Calculated properties

Sr₂HfRuO₆ (I4/m, tetragonal), uniaxially strained by +2.4% along [100] by RPBE => volume 13.6 Å³ per atom
Pb₂TiSnO₆ (P4/mmm, tetragonal), external pressure of 15 GPa by HSE06 => calculated smallest direct gap 2.935 eV
In2Bi (P6/mmm) by LAK => mean Fermi velocity 10.07 10⁵ m/s
ordered In₀.₈Al₀.₂N (C2/m, monoclinic), under biaxial strain of -1% in the (001) plane by MACE-MPA-0+D3(BJ) (machine-learned potential) => energy relative to the unstrained cell 2.806 meV/atom, mean in-plane stress, positive in tension -3.865 GPa
SrTi₂HfO₆ (R32, rhombohedral) by r2SCAN => magnetic moment 0.19 μB per atom
TaZr₂N₃ (I4/mmm, tetragonal) by revTPSS (remark: doubtful: it includes the strain energy of another functional's geometry) => formation energy -1.54 eV per atom
PtSTe (F4̄3m, cubic) by PBEsol => Poisson's ratio (Hill average) 0.293, longitudinal speed of sound in a polycrystal 3.088 km/s, transverse speed of sound in a polycrystal 1.670 km/s, elastic Debye temperature 190.5 K
Al₃PAs₂ (Cm, monoclinic) by PBE => calculated band gap 1.42 eV
Al2TeSe (R3m) by PBE+D3(BJ) => lowest optical phonon at the zone centre (negative if imaginary) 54.45 cm⁻¹
GeTe (Fm3̄m, cubic), lattice fixed to that of MnTe by PBE => Poisson's ratio (Hill average) 0.224; vs measured: unstrained GeTe (rhombohedral, R3m): Poisson's ratio = 0.25 (ceramic, 300 K, derived from ultrasonic sound velocities)
GaBNAs (R3m, rhombohedral), external pressure of 2 GPa by PBEsol => density of states within about 0.2 eV of the Fermi level 0.137 states/eV per atom
LiSr₂LaTi₄O₁₂ (I4/mmm, tetragonal) by r2SCAN0 => calculated smallest direct gap 4.580 eV
BaAl₂ZrO₆ (R32, rhombohedral) by SevenNet-l3i5 (machine-learned potential) => formation energy -2.83 eV per atom
Rb₂Pd₃Te₄ (Fddd, orthorhombic), uniaxially strained by +1% along [100] by MACE-MPA-0 (machine-learned potential) => volume 32.0 Å³ per atom
In₂AlP₂As (P3m1, trigonal) by PBEsol => bulk modulus 68 GPa
ordered AlP₀.₇₅As₀.₂₅ (R3m, rhombohedral), uniaxially strained by -1% along [11̄00] by GFN1-xTB (tight binding) => volume 21.4 Å³ per atom
Y4As2S3 (P-6m2) by MACE-MPA-0+D3(BJ) (machine-learned potential) => lowest optical phonon at the zone centre (negative if imaginary) -43.94 cm⁻¹
Ce₂ZrO₆ (Immm, orthorhombic) by PBE => lattice constant a 3.799 Å, lattice constant b 5.350 Å, lattice constant c 11.30 Å, density 6.758 g/cm³, mean distance to the nearest neighbour 2.263 Å, shortest distance from Zr to another atom 2.228 Å
In₃Al₃P₃Sb₂As (P1, triclinic) by PET-MAD-S 1.6 (machine-learned potential) => formation energy -0.40 eV per atom
HfSn₃S₃Se₅ (Pm, monoclinic) by PBE+D3(BJ) => lattice constant a 6.544 Å, lattice constant b 3.738 Å, lattice constant c 11.96 Å, density 5.823 g/cm³, mean distance to the nearest neighbour 2.622 Å, β of the conventional cell 90.88 °
w-BN, uniaxially strained by +1% along [11̄00] by PBE => energy relative to the unstrained cell 1.627 meV/atom, uniaxial stress, positive in tension 8.846 GPa
SiO₂ (I4₁/amd, tetragonal) by PBE0@PBE => calculated band gap 8.95 eV; vs measured: SiO2 (phase not stated): band gap = 9.0 eV (300 K)
Mg2STe (R3m) by RPBE => shear modulus (Hill average) 15.12 GPa, Young's modulus (Hill average) 39.89 GPa, elastic constant C11 61.02 GPa, elastic constant C12 25.63 GPa, elastic constant C13 22.85 GPa
ordered Hf₀.₅Zr₀.₂₅Ti₀.₂₅N (Cmmm, orthorhombic) by PET-OMat-S (machine-learned potential) => volume 11.3 Å³ per atom
Nb₃AsP₂ (Cm, monoclinic), under biaxial strain of +3% in the (001) plane by LAK => density of states within about 0.4 eV of the Fermi level 0.229 states/eV per atom
LaCeH6 (R-3m) by PBEsol => volume 10.0 Å³ per atom
α-NaVO3 (C2/c), +2% biaxial strain in the (001) plane by revPBE => calculated smallest direct gap 3.234 eV; vs measured: unstrained NaVO3 (C2/c): band gap = 3.1 eV (powder, 295 K, diffuse reflectance)
NbWSe₂S₂ (P3m1, trigonal) by GFN1-xTB (tight binding) => calculated band gap 0.00 eV
Eu₂Tl₂In (Pbam, orthorhombic) by PBE+U => magnetic moment 0.00 μB per atom
Ti₅CN₄ (I4/m, tetragonal) by PET-OMat-S (machine-learned potential) => formation energy -1.62 eV per atom
Ti₂NbCN₂ (Amm2, orthorhombic) by PET-OMAD-S (machine-learned potential) => shear modulus (Hill average) 159.4 GPa, Young's modulus (Hill average) 396.1 GPa, Poisson's ratio (Hill average) 0.242, longitudinal speed of sound in a polycrystal 8.577 km/s, transverse speed of sound in a polycrystal 5.003 km/s, elastic Debye temperature 768.5 K
Pt by SCAN => volume 14.8 Å³ per atom; vs measured: volume = 15.08 Å³/atom (diffraction)